DFT results

1. LaScO3 [P3m1]: DFT-r2SCAN mh* (harmonic average over directions) 1.960 m0, second-order elastic constant C11 190.9 GPa, second-order elastic constant C12 155.4 GPa, second-order elastic constant C13 78.21 GPa, second-order elastic constant C33 136.9 GPa
2. cubic PbSrHfTiO₆ [F-43m, cubic], lattice parameters set to PbSrHfZrO₆ values: DFT-PBEsol calculated band gap 2.36 eV
3. tetragonal aurous bromide [I4₁/amd, tetragonal]: DFT-PBE mean atomic volume 32.6 Å³ per atom [measured: volume = 27.85 Å³/atom (diffraction)]
4. tetragonal ordered Zn₀.₅Hg₀.₅S [P-4m2, tetragonal]: DFT-PBEsol Debye characteristic temperature from elastic data 228.9 K
5. orthorhombic AgCu₃Ni₂Sn₂ [Amm2, orthorhombic], -3% (010) biaxial strain: DFT (LDA) electronic density of states near the Fermi level (within about 0.2 eV) 0.446 states/eV per atom
6. cubic BaFCl [F-43m, cubic], at p = 4 GPa: WC calculated band gap 6.41 eV
7. monoclinic CsCdI₂Br [C2, monoclinic]: MACE-MPA-0 (machine-learned potential) mean atomic volume 41.0 Å³ per atom
8. monoclinic MoSeTe [P2₁/m, monoclinic], +0.8% (001) biaxial strain: PBE+D3(BJ) electronic density of states near the Fermi level (within about 0.4 eV) 0.366 states/eV per atom, energy relative to the unstrained structure 1.333 meV atom⁻¹, average of the two in-plane principal stresses (tension taken as positive) 1.179 GPa